Crystal, Space group, Case, experimental value, Theory, Result
C49 titanium disilicide, Cmcm, -, TiSi2 (Fddd): plasma energy 4.2 eV (Drude fit to optical constants), "r2SCAN, from the Fermi surface", mean free-carrier plasma frequency ωpl 3.28 eV
tetragonal KHgBi, P4/nmm, -, -, r2SCAN with spin-orbit coupling, "E_inv (r2SCAN, negative for inverted bands) -0.52 eV"
hexagonal KPtP, P6₃/mmc, -, -, r2SCAN, volumetric mass density 6.15 g/cm³; decomposition energy ΔEd (compound minus competing phases) 135 meV per atom; cohesive energy Ec 3.93 eV atom⁻¹; DOS(EF) 0.74 per eV per atom
rhombohedral AgCdI₃, R3̄, -, -, HSE06, calculated band gap Eg 2.88 eV
trigonal Ti₆CO₂, P3̄1m, -, -, linear response in PBEsol, λep 0.80
BaCaZr2O6, Imm2, -, -, r2SCAN, magnetic moment 0.00 μ_B/atom
rhombohedral LiAlP₂S₆, R3, -, -, r2SCAN+rVV10, magnetic moment 0.00 μ_B/atom
cubic K₄Li₃Be₃(BF₄)F₁₂, P4̄3n, -, -, HSE06, calculated Eg (direct) 9.12 eV
tetragonal Y₂Sb₂TeI, P4/nmm, "wavelength: 633, thickness: 10", -, "PBE, from the optical spectrum", ħω_p (Drude) 3.89 eV
PtNbNBr4, C2, -, -, r2SCAN+rVV10, formation energy from the elements -0.51 eV atom⁻¹
tetragonal Mn₃As₂, P4₂/nmc, -, -, "r2SCAN+rVV10, averaged at 300 K", average hole effective mass 0.66 m0
tetragonal Th₂Tl, I4/mcm, -, -, linear response in PBEsol, λep 0.49
cubic Zr₃InH, Pm3̄m, -, -, r2SCAN, volume 18.0 A^3/atom
rhombohedral Hf₂TiCS₂, R3̄m, -, -, r2SCAN, volume 14.9 A^3/atom
orthorhombic CaSn₂F₆, Pnnm, -, -, r2SCAN, magnetic moment 0.00 μ_B/atom
tetragonal barium cyanamide, -, -, -, r2SCAN, volume 16.3 A^3/atom
SrSnN, P4/nmm, -, -, PBEsol, volume 20.6 A^3/atom
hexagonal Zr₅Sn₄, P6₃/mcm, -, -, "a learned potential, Reuss's bound at 300 K, on a structure that the potential relaxed and DFT didn't", MLIP-predicted bulk modulus (Reuss average) at 300 K 110.9 GPa
wurtzite lithium fluoride, P6₃mc, -, LiF (Fm-3m): electronic permittivity 1.92 (square of refractive index), "HSE06, on the structure from r2SCAN", HSE06 electronic dielectric constant 1.79
Nb3TeI7, P63mc, -, -, r2SCAN+rVV10, volume 32.2 A^3/atom
monoclinic Mg₆Al₆As₈S₁₅, P2/m, -, -, r2SCAN+rVV10, magnetic moment 0.00 μ_B/atom
orthorhombic ordered BiSI₀.₅Br₀.₅, Pmm2, -, -, HSE06+D3, volume 31.1 A^3/atom
rhombohedral Mg₃AsP, R3̄, -, -, r2SCAN+rVV10, magnetic moment 0.00 μ_B/atom
orthorhombic TiGeO₄, Pmmm, -, -, HSE06, calculated Eg (direct) 3.11 eV
cubic PdSiSe, P2₁3, -, -, derived from perturbation theory for the dielectric response (r2SCAN), maximum refractive index n over all polarization directions 4.93; ⟨Z*⟩(Pd) -2.30 e
hexagonal SrPtAs, P6₃/mmc, -, -, r2SCAN+rVV10, volumetric mass density 8.49 g/cm³; decomposition energy ΔEd (compound minus competing phases) 18 meV per atom; cohesive energy Ec 4.84 eV atom⁻¹; DOS(EF) 0.64 per eV per atom
LaAgSb2, P4/nmm, -, -, PBE, volumetric mass density 7.56 g/cm³; decomposition energy ΔEd (compound minus competing phases) -88 meV per atom; cohesive energy Ec 3.78 eV atom⁻¹; DOS(EF) 0.26 per eV per atom
tetragonal Ir₂Pt₂Be₅, I4/mmm, -, -, r2SCAN+rVV10, magnetic moment 0.00 μ_B/atom
α-mercuric sulfide, -, -, "band gap 2.27 eV (roughly, an optical gap, at an unstated temperature)", HSE06, calculated Eg (direct) 2.55 eV
CsCrF6, R-3, -, -, r2SCAN+rVV10, formation energy from the elements -2.75 eV atom⁻¹
KTaN2, I-42d, "gap: own, wavelength: 589, thickness: 500", -, "r2SCAN with independent particles and r2SCAN's gap, at long wavelengths", static refractive index in the independent-particle approximation 2.32; IPA birefringence Δn(0) in the static limit 0.024
orthorhombic LiBeN, Pnma, -, -, r2SCAN+rVV10, volumetric mass density 1.92 g/cm³; cohesive energy Ec 4.39 eV atom⁻¹